Computed values

## TiVN2 (No. 166), gap: HSE06
Meep, on PBEsol results
mask's difference in best focus between two pitches: 5.2 nm
contrast of the mask's dense lines: 96.7 %

## β-Si3N4 (No. 176)
r2SCAN results
electrons' distance to the next band at their edge: 0.25 eV
holes' least distance to the next band, among the states near their edge: 0.52 eV
hole mass in the lightest direction: 0.91 mₑ
hole mass in the heaviest direction: 1.85 mₑ
distance from the holes' edge to the other spin's: 0.00 eV
holes' distance to the next band at their edge: 1.17 eV

## MgCdSeS (P3m1)
r2SCAN+rVV10 results
lattice thermal conductivity in its best direction at 300 K by the Boltzmann equation in r2SCAN: 10.08 W/(m K)
rise in the lattice thermal conductivity in r2SCAN with dispersion forces at 300 K with one isotope of each element: 3.35 %

## GaSiO3 (No. 162), temperature: 300, grain: 20
Boltzmann equation in PET-MAD, on a structure that the potential relaxed and DFT didn't results
mean lattice thermal conductivity in grains of 20 nm at 300 K by the Boltzmann equation in a learned potential: 6.07 W/(m K)

## Li11TiP5 (Cm)
PBEsol results
magnetic moment: 0.0 μB per atom

## BaRu2O6 (No. 162)
HSE06 results
computed least direct gap: 2.27 eV

## CoRhS4 (No. 14)
r2SCAN results
computed band gap: 0.0 eV

## BaGe2P2 (No. 105), start: r²SCAN
GW (G0W0 from r2SCAN) results
computed band gap: 1.3 eV

## Fe7Ge (No. 225), (311) slab
r2SCAN results
surface energy: 2.2 J/m²

## SnGeO3 (R-3)
strained cells' levels (r2SCAN, without spin-orbit coupling) results
holes' deformation potential: 4.1 eV

## LiMnAsO4 (No. 62), (201) slab
r2SCAN+U results
remark: may be polar
surface energy: 0.8 J/m²

## ordered Cd0.5Zn0.5Se0.5S0.5 (No. 160)
HSE06+D3 results
computed least direct gap: 1.71 eV
computed band gap with spin-orbit coupling: 1.57 eV
density: 5.16 g/cm³
energy above competing phases: 79 meV/atom
experiment: Cd0.5Zn0.5Se0.5S0.5 (wurtzite, P63mc): band gap = 2.45 eV (film, 300 K, optical transmission), band gap = 2.43 eV (film, 300 K, optical transmission)